1. zinc-blende MgS: HSE06, on the structure from r²SCANh electronic contribution to the relative permittivity at the HSE06 level 3.74 [experimental value: MgS (rock-salt, Fm-3m): electronic permittivity 5.11]
2. rhombohedral MgO₃Sn [#161]: vdW-DF-cx atomic volume 11.3 A^3/atom
3. RbMnO2 [Cmcm]: r²SCAN+U+rVV10 formation energy -1.86 eV per atom
4. Ho3Au2 [P4/mbm]: r2SCAN meta-GGA (remark: 4f moments left out) total magnetic moment per atom 0.00 μB/atom
5. triclinic Al₃H₁₂O₁₂V [#1], pair: Al V: a learned potential energy cost of the most favorable two-atom site exchange from a machine learning interatomic potential, in cells relaxed by that potential and not by DFT -0.02 eV, MLIP energy of the most stable alternative ordering relative to the crystal (smallest cells, or any cell if clearly below the crystal, relaxed with the MLIP but not DFT) -1 meV/atom
6. orthorhombic AuKO₂ [#63]: HSE06 hybrid DFT calculated min. direct gap 3.53 eV
7. LiGdSn2 [Cmcm]: r2SCAN meta-GGA site magnetic moment (max.) 7.18 μ_B, magnetization 0.00 T, unsigned degree of spin polarisation at EF 0.0 %, ferromagnetic stabilization energy relative to the lowest competing magnetic order -14 meV per magnetic atom
8. orthorhombic CsI₃Na₂ [#71]: HSE06 hybrid DFT calculated min. direct gap 4.60 eV
9. MgFe(CN)4 [Cmmm], no spin: r2SCAN meta-GGA mass density 2.35 g cm⁻³, cohesive energy per atom 5.53 eV per atom
10. tetragonal MnNaO₄ [#88]: r2SCAN meta-GGA atomic volume 12.9 A^3/atom
11. TlFe(CO3)2 [R-3]: r²SCANh calculated band gap Eg 2.90 eV
12. cubic BSc₃Tl [#221]: r2SCAN meta-GGA atomic volume 20.4 A^3/atom [experimental value: volume 18.47 Å³/atom (diffraction)]
13. Ba2CoAsO6 [R-3m]: the learned potential PET-OMATPES, at its own relaxed structure and not DFT's mean atomic volume of the MLFF-optimized structure 13.01 A^3/atom, E_f (MLIP energies, MLIP-relaxed geometries) -2.181 eV per atom, MLIP energy above competing phases (MLIP-relaxed structures) 100 meV/atom
14. rhombohedral CrFeO₃ [#148]: r²SCAN+U mass density 5.21 g cm⁻³, signed distance to the hull of all other phases (positive above) 5 meV/atom [experimental value: CrFeO3 (R-3c): density 5 g/cm³]
15. triclinic Cl₂O₁₁Ti₃W₂ [#1]: r²SCAN+rVV10 rigidity modulus 39 GPa, modulus of elasticity in tension 99 GPa
16. hexagonal Sn [#191]: r2SCAN meta-GGA atomic volume 27.5 A^3/atom [experimental value: Sn (I41/amd): volume 27.05 Å³/atom (diffraction)]
17. cubic I₃RbSn [#198]: r²SCAN+rVV10 atomic volume 49.5 A^3/atom [experimental value: I3RbSn (Pnma): volume 41.84 Å³/atom (diffraction)]
18. tetragonal Os₂ReTa₂Zr [#123]: r2SCAN meta-GGA total magnetic moment per atom 0.00 μB/atom
19. Mg2CrV2O6 [C2]: r²SCAN+rVV10 formation energy -2.67 eV per atom
20. rhombohedral Br₃Y [#148]: r²SCAN+rVV10 mass density 3.99 g cm⁻³, signed distance to the hull of all other phases (positive above) -245 meV/atom, cohesive energy per atom 4.33 eV per atom [experimental value: density 3.95 g/cm³ (FeCl3 type), cohesive energy 4.12 eV per atom (heats of formation)]
21. tetragonal Bi₂Li₃Sc [#122]: r2SCAN meta-GGA mass density 5.19 g cm⁻³, signed distance to the hull of all other phases (positive above) 34 meV/atom, cohesive energy per atom 2.89 eV per atom
22. orthorhombic H₂K₂MnN₂ [#72]: r2SCAN meta-GGA atomic volume 14.4 A^3/atom
23. rhombohedral Ba₃La₂O₁₂Ti₃ [#146], nonmagnetic calculation: r²SCAN+U atomic volume 15.2 A^3/atom
24. SrAl2S4 [I-4]: DFT (PBE) total magnetic moment per atom 0.00 μB/atom
25. monoclinic Br₇ClNbSi [#12]: r²SCAN+rVV10 atomic volume 33.5 A^3/atom
26. monoclinic BaMnS₂ [#9]: a learned potential, on a structure that the potential relaxed and DFT didn't volume after relaxation with a machine-learning interatomic potential instead of DFT 25.20 A^3/atom, MLIP formation energy (MLIP-relaxed structure, no DFT relaxation) -1.680 eV per atom, ΔE_MLIP vs. competing phases (MLIP-relaxed, not DFT-relaxed) 135 meV/atom
27. Re3Al [Fm-3m]: r2SCAN meta-GGA bulk elastic modulus 318 GPa
28. tetragonal Mn₂PtSn: r2SCAN meta-GGA total magnetic moment per atom 0.01 μB/atom
29. triclinic HfInO₆Ta [#2]: r²SCANh formation energy -2.99 eV per atom
30. Mn(SeH)2 [Fdd2]: r²SCAN+rVV10 site magnetic moment (max.) 4.27 μ_B, magnetization 0.00 T, ferromagnetic stabilization energy relative to the lowest competing magnetic order -80 meV per magnetic atom
31. defect chalcopyrite HgGa2S4 [I-4]: r2SCAN meta-GGA mass density 4.86 g cm⁻³, signed distance to the hull of all other phases (positive above) -28 meV/atom, cohesive energy per atom 3.24 eV per atom [experimental value: density 4.95 g/cm³ (chalcopyrite type)]
32. CsNi(CN)2 [C2/m]: r2SCAN meta-GGA (remark: the magnetic order is undecided) total magnetic moment per atom 0.17 μB/atom